Calculated properties

We ran r2SCAN on a neutral Sn-site vacancy (site 2 of 2) in SnGe₃ in P3m1 (32-atom host supercell, Ge-rich regime) (remark: doubtful) and found that its formation energy is 0.73 eV.
We ran r2SCAN on MoW₂Ta in Cmm2 and found that its density of states within about 0.2 eV of the Fermi level is 0.362 states/eV per atom and its mean Fermi velocity is 7.625 10⁵ m/s.
We ran PBEsol on the (110) surface of BC₂N in P222₁ (thickness t = 5.1 Å) and found that its ionization potential is 5.68 eV.
When the (11-20) surface of NaSnP in P63mc (5.8 Å film) is calculated with PBE, the calculated band gap is 0.98 eV. In the lab, bulk NaSnP (P63mc) shows an optical gap of 0.95 eV (from a Tauc plot for an indirect gap, at an unstated temperature, by diffuse reflectance).
When the (010) surface of InCuSSe in Cc (thickness t = 8.1 Å) is calculated with optB88-vdW, the calculated band gap is 0.64 eV. Experimentally, bulk InCuSSe (alloy, I-42d) has a band gap of 1.2 eV.
When Al₄CuTi in I4/mmm is calculated with PBEsol, the lattice constant a is 6.327 Å and the lattice constant c is 5.481 Å.
When a neutral In self-interstitial in GaIn₅P₆ in P3m1 (supercell size: 36 atoms) is calculated with PBE, the calculated widest gap near the Fermi level is 0.376 eV and the calculated gap between filled and empty levels is 0.000 eV.
We ran PET-MAD-S 1.6 (machine-learned potential) on a neutral As-site vacancy in Ga₄P₂SbAs in I4̄ (40-atom supercell, referenced to the pure elements) and found that its formation energy is 3.65 eV.
We ran PBE on the (010) surface of HfZrO₄ in Pmmn (thickness t = 3.5 Å) and found that its electron affinity is 2.59 eV.
When the (010) surface of SnS (tin monosulfide) in Pnma (thickness t = 10.0 Å) is calculated with MACE-MPA-0 (machine-learned potential), the surface energy is 0.37 J/m².
When a (0001) film of GaAlO3 (about 9 Å thick, with Y for the outermost Ga) is calculated with PBE, the electron affinity is 1.10 eV.
When the (11-20) surface of Ba2CaF6 in P-3m1 (8.5 Å film) is calculated with PBEsol, the ionization potential is 6.51 eV.
We ran PBE on Ni₂O₃ (nickel(III) oxide) in R3̄c and found that its volume is 9.1 Å³ per atom.
We ran PBE0@PBE on the (110) surface of BaZnF₄ (barium zinc fluoride) in Cmc2₁ (thickness t = 4.0 Å) and found that its calculated smallest direct gap is 8.136 eV.
When the (112̄0) surface of CrP (chromium phosphide) in P6₃/mmc (thickness t = 7.6 Å) is calculated with PBE (remark: doubtful), the density of states within about 0.2 eV of the Fermi level is 0.816 states/eV per atom.
When the (110) surface of C in Fd-3m (18.9 Å film, hydrogen-capped) is calculated with HSE06@PBE, the ionization potential is 3.47 eV.
We ran HSE06@PBE on the (110) surface of MgSrSe₂ in P4/mmm (thickness t = 8.9 Å) and found that its calculated band gap is 1.80 eV.
We ran PET-OMat-S (machine-learned potential) on a neutral W-site vacancy (site 2 of 2) in MoW₃ in P2/m (32-atom host supercell, Mo-rich regime) and found that its formation energy is 3.23 eV.
When the (11-20) surface of In2Ga2PAs3 in R3m (4.1 Å film) is calculated with LDA, the ionization potential is 5.45 eV.
When Ga3Al3AsP2Sb3 in P31m is calculated with PBE+D3(BJ), the volume is 24.8 Å³ per atom.
When Ca₄P₂O in I4/mmm is calculated with PET-MAD-S 1.6 (machine-learned potential), the volume is 21.6 Å³ per atom.
When spinel TiCrCuS₄ in Imma is calculated with BLYP, the density of states within about 0.4 eV of the Fermi level is 0.261 states/eV per atom, the spin polarisation near the Fermi level is 33.19 % and the largest spin moment on one atom is 2.705 μB.
We ran PBEsol on Ag substituting for Zn in ZnSiN2 in P3m1 (25% Ag) and found that its calculated gap between filled and empty levels is 0.000 eV.
When a neutral P-on-Ga antisite defect in Al₂GaAs₂P in P3m1 (24-atom supercell, referenced to the pure elements) is calculated with r2SCAN+D4, the formation energy is 2.77 eV.